First-principles data

Formula & Space group & Theory & Result & measured \\
\hline
SrZnSi & #187 & DFT-r2SCAN & elastic constant C33 96.95 GPa; elastic constant C44 31.93 GPa; Poisson's ratio (Hill average) 0.202; longitudinal speed of sound in a polycrystal 5.115 km/s; transverse speed of sound in a polycrystal 3.127 km/s; elastic Debye temperature 356.6 K & - \\
YLuN$_{2}$ & #164 & DFT-PBEsol & elastic constant C33 358.8 GPa; elastic constant C44 141.6 GPa; Poisson's ratio (Hill average) 0.189 & - \\
TiMo$_{2}$TaS$_{8}$ & #187 & rVV10 & elastic constant C33 57.88 GPa; elastic constant C44 8.53 GPa; Poisson's ratio (Hill average) 0.282 & - \\
TiPtAu & P4/nmm & DFT-PBEsol & elastic constant C33 327.4 GPa; elastic constant C44 81.87 GPa; Poisson's ratio (Hill average) 0.381 & - \\
La$_{2}$Au$_{2}$Al & #127 & DFT-PBEsol & elastic constant C33 111.0 GPa; elastic constant C44 35.87 GPa; Poisson's ratio (Hill average) 0.370; longitudinal speed of sound in a polycrystal 3.376 km/s; transverse speed of sound in a polycrystal 1.533 km/s; elastic Debye temperature 176.4 K & - \\
WPt$_{12}$Cu$_{3}$ & #123 & DFT-HSE06 & elastic constant C33 328.5 GPa; elastic constant C44 99.45 GPa; Poisson's ratio (Hill average) 0.355 & - \\
V8Au & I4/mmm & DFT-PBEsol & elastic constant C33 300.1 GPa; elastic constant C44 68.84 GPa; Poisson's ratio (Hill average) 0.345; longitudinal speed of sound in a polycrystal 5.952 km/s; transverse speed of sound in a polycrystal 2.897 km/s; elastic Debye temperature 408.4 K & - \\
Ta$_{3}$Si$_{5}$C$_{8}$ & #156 & DFT-PBEsol & elastic constant C33 429.0 GPa; elastic constant C44 54.00 GPa; Poisson's ratio (Hill average) 0.297 & - \\
La$_{4}$YSe$_{5}$ & #87 & DFT-PBEsol & elastic constant C33 195.4 GPa; elastic constant C44 15.04 GPa; Poisson's ratio (Hill average) 0.313; longitudinal speed of sound in a polycrystal 4.359 km/s; transverse speed of sound in a polycrystal 2.273 km/s; elastic Debye temperature 254.2 K & - \\
TaNb$_{4}$Mo$_{5}$ & #123 & DFT-PBEsol & elastic constant C33 411.5 GPa; elastic constant C44 69.56 GPa; Poisson's ratio (Hill average) 0.331; longitudinal speed of sound in a polycrystal 5.822 km/s; transverse speed of sound in a polycrystal 2.924 km/s; elastic Debye temperature 385.1 K & - \\
LaSnSe & #139 & DFT-PBEsol & elastic constant C33 87.86 GPa; elastic constant C44 26.61 GPa; Poisson's ratio (Hill average) 0.255; longitudinal speed of sound in a polycrystal 4.042 km/s; transverse speed of sound in a polycrystal 2.318 km/s; elastic Debye temperature 254.3 K & - \\
Ta3Si2 & P4/mbm & DFT-r2SCAN & elastic constant C33 328.4 GPa; elastic constant C44 147.1 GPa; Poisson's ratio (Hill average) 0.264; longitudinal speed of sound in a polycrystal 5.554 km/s; transverse speed of sound in a polycrystal 3.146 km/s; elastic Debye temperature 416.4 K & - \\
Nb3Mo3AgAl & R3 & DFT-PBEsol & elastic constant C33 285.1 GPa; elastic constant C44 103.0 GPa; Poisson's ratio (Hill average) 0.329 & - \\
PdPtSi & #129 & DFT-r2SCAN & elastic constant C33 356.7 GPa; elastic constant C44 38.23 GPa; Poisson's ratio (Hill average) 0.357; longitudinal speed of sound in a polycrystal 4.681 km/s; transverse speed of sound in a polycrystal 2.207 km/s; elastic Debye temperature 299.5 K & - \\
BaIr$_{2}$As$_{2}$ & #139 & DFT-PBEsol & elastic constant C33 109.7 GPa; elastic constant C44 29.70 GPa; Poisson's ratio (Hill average) 0.293; longitudinal speed of sound in a polycrystal 3.846 km/s; transverse speed of sound in a polycrystal 2.082 km/s; elastic Debye temperature 251.4 K & Debye temperature = 202 K (polycrystal, calorimetric, T³ term of the heat capacity) \\
V$_{3}$Mo$_{3}$Sb$_{2}$ & #155 & DFT-PBEsol & elastic constant C33 349.1 GPa; elastic constant C44 118.9 GPa; Poisson's ratio (Hill average) 0.284; longitudinal speed of sound in a polycrystal 6.263 km/s; transverse speed of sound in a polycrystal 3.442 km/s; elastic Debye temperature 460.4 K & - \\
Al$_{7}$P$_{4}$As$_{3}$ & #146 & DFT-PBEsol & elastic constant C33 155.2 GPa; elastic constant C44 37.95 GPa; highest zone-centre vibration of the computed cell 425.3 cm⁻¹; Poisson's ratio (Hill average) 0.273; Vickers hardness (empirical estimate) 6.487 GPa; longitudinal speed of sound in a polycrystal 6.811 km/s & - \\
Rb$_{2}$KRhCl$_{6}$ & #164 & rev-vdW-DF2 & elastic constant C33 21.53 GPa; elastic constant C44 4.33 GPa; Poisson's ratio (Hill average) 0.229; longitudinal speed of sound in a polycrystal 2.707 km/s; transverse speed of sound in a polycrystal 1.604 km/s; elastic Debye temperature 166.7 K & - \\
BaIrGaO$_{6}$ & #149 & DFT-PBEsol & elastic constant C33 91.94 GPa; elastic constant C44 29.86 GPa; Poisson's ratio (Hill average) 0.344; longitudinal speed of sound in a polycrystal 4.531 km/s; transverse speed of sound in a polycrystal 2.207 km/s; elastic Debye temperature 302.0 K & - \\
Ti$_{4}$GaC$_{2}$As & #187 & DFT-PBEsol & elastic constant C33 281.2 GPa; elastic constant C44 127.4 GPa; Poisson's ratio (Hill average) 0.276; longitudinal speed of sound in a polycrystal 6.955 km/s; transverse speed of sound in a polycrystal 3.869 km/s; elastic Debye temperature 543.6 K & - \\
Y$_{2}$Sb$_{4}$O$_{8}$BrCl & #139 & DFT-PBEsol & elastic constant C33 93.53 GPa; elastic constant C44 31.77 GPa; highest zone-centre vibration of the computed cell 552.8 cm⁻¹; Poisson's ratio (Hill average) 0.257; longitudinal speed of sound in a polycrystal 4.918 km/s; transverse speed of sound in a polycrystal 2.812 km/s & - \\
MgYPd5As2 & P4/mmm & DFT-PBEsol & elastic constant C33 178.9 GPa; elastic constant C44 28.86 GPa; highest zone-centre vibration of the computed cell 280.9 cm⁻¹; Poisson's ratio (Hill average) 0.390; longitudinal speed of sound in a polycrystal 4.464 km/s; transverse speed of sound in a polycrystal 1.895 km/s & - \\
SrAg$_{4}$Zn & #187 & DFT-r2SCAN & elastic constant C33 115.7 GPa; elastic constant C44 23.18 GPa; Poisson's ratio (Hill average) 0.337; longitudinal speed of sound in a polycrystal 3.667 km/s; transverse speed of sound in a polycrystal 1.820 km/s; elastic Debye temperature 220.1 K & - \\
Zr$_{2}$Ti$_{2}$VN$_{5}$ & #107 & DFT-PBEsol & elastic constant C33 544.4 GPa; elastic constant C44 129.0 GPa; Poisson's ratio (Hill average) 0.250; longitudinal speed of sound in a polycrystal 8.823 km/s; transverse speed of sound in a polycrystal 5.093 km/s; elastic Debye temperature 773.8 K & - \\